According to r2SCAN+rVV10, the (112) Mo2Se3S4 surface (C2, no. 5) (remark: may be polar) has an E_surf of 0.68 J/m^2. According to hybrid DFT (HSE06), Zn5SbO7F (Pmn21, no. 31) has a net magnetization of 0.00 μB/atom. At the r2SCAN+rVV10 level, SrCa2GeSe2S2 (Cm, no. 8) shows a calculated bandgap energy of 1.23 eV. At the DFT (r2SCAN) level, ZrTaC2 (R-3m, no. 166) shows an incompressibility of 282 GPa. At the DFT (r2SCAN) level, the (131) CaPd4Al surface (Cmmm, no. 65) shows an E_surf of 1.34 J/m^2. According to r2SCAN+rVV10, BiAsTe3 (C2/m, no. 12) has a volume per atom of 32.0 Å³/atom. According to DFT (r2SCAN), V2CuGa4 (P4/mbm, no. 127) has a rigidity modulus of 69 GPa and a tensile modulus of 170 GPa. At the DFT (PBEsol) level, Y3Ge2 (R-3, no. 148) shows a rigidity modulus of 39 GPa and a tensile modulus of 98 GPa. According to DFT (r2SCAN), a neutral N vacancy defect in Ti2CN (R-3m, no. 166) (nitrogen chemical potential at its upper limit) has an E_form of 2.80 eV. At the r2SCAN0 level, SnSi23O48 (Cmmm, no. 65) shows a mass per unit volume of 4.54 g/cm3 and a signed distance to the hull of all other phases (positive above) of 160 meV per atom. According to DFT (PBEsol), Ti2NbAu2B4 (P-3m1, no. 164) has a calculated bandgap energy of 0.00 eV. At the DFT (r2SCAN) level, the (40-1) Ta20C19 surface (C2/m, no. 12) shows an E_surf of 1.73 J/m^2. At the DFT (r2SCAN) level, SrCa2O2(O2) (P4/nmm, no. 129) shows a rigidity modulus of 62 GPa and a tensile modulus of 153 GPa. According to r2SCAN+U+rVV10, Ba2NiF6 (P-3m1, no. 164) has a rigidity modulus of 41 GPa and a tensile modulus of 106 GPa. According to HSEsol, RbK2TmV2O8 (P-3m1) has a volume per atom of 15.9 Å³/atom. According to DFT (r2SCAN), the (110) Pb2Lu2O7 surface (Fd-3m, no. 227) (remark: may be polar) has an E_surf of 1.15 J/m^2. At the DFT (PBEsol) level, the (111) LiRhAl2 surface (Cmme, no. 67) shows a work function of 3.13 eV. According to HSE06 with spin-orbit coupling, Ca2AuBi (Fm-3m, no. 225) has a difference between the direct and fundamental band gaps (HSE06+SOC) of 0.02 eV and a decrease in the HSE06 bandgap on including SOC of -0.20 eV. According to r2SCAN+rVV10, KIr4Al3Sn (P4/nmm, no. 129) has a rigidity modulus of 46 GPa and a tensile modulus of 112 GPa. At the DFT (r2SCAN) level, the (10-12) Hf3Ta2Si3 surface (P63/mcm, no. 193) shows an E_surf of 2.38 J/m^2. At the hybrid DFT (HSE06) level, BaPbTe2 (I41/amd, no. 141) shows a calculated bandgap energy of 2.04 eV. At the r2SCAN+rVV10 level, Sr4Al6O13 (I-43m, no. 217) shows an incompressibility of 94 GPa. According to hybrid DFT (HSE06), CuAlS2 (P3m1, no. 156) has a calculated smallest direct band-gap energy E_g,dir of 2.78 eV. Experiment gives CuAlS2 (I-42d) a band gap of 3.49 eV (300 K, optical). According to DFT (r2SCAN), KTi4O4N2 (P21/m, no. 11) has a mass per unit volume of 3.96 g/cm3, a signed distance to the hull of all other phases (positive above) of 2 meV per atom, a cohesive energy (E_coh) of 6.30 eV/atom and a total density of states (TDOS) at E_F of 0.44 per eV per atom. At the r2SCAN+rVV10 level, Rb6Bi7Te14 (P-3m1, no. 164) shows a mass per unit volume of 6.13 g/cm3, a signed distance to the hull of all other phases (positive above) of 28 meV per atom, a cohesive energy (E_coh) of 2.79 eV/atom and a total density of states (TDOS) at E_F of 0.25 per eV per atom. According to DFT (PBEsol), the (310) Ta4Ni4In3Ga surface (P-43m, no. 215) (ISPIN = 1) (remark: may be polar) has an E_surf of 2.36 J/m^2. At the r2SCAN+U+rVV10 level, Ti2SnMo(PO4)6 (R3, no. 146) shows a formation energy from the elements of -2.49 eV/atom. According to r2SCAN+rVV10, Ba3AuI5 (P-6m2, no. 187) has a volume per atom of 39.4 Å³/atom. At the DFT (r2SCAN) level, RbBa7Sc4Nb4O24 (Cm, no. 8) shows a volume per atom of 14.0 Å³/atom. According to r2SCAN+rVV10, CsInSb (C2/m, no. 12) has a formation energy from the elements of -0.55 eV/atom. At the r2SCAN+rVV10 level, Sr4PtBO3N (P4/nmm, no. 129) shows a formation energy from the elements of -2.24 eV/atom. According to DFT (PBEsol), CeMo6Se6S2 (R-3, no. 148) has a calculated smallest direct band-gap energy E_g,dir of 0.15 eV.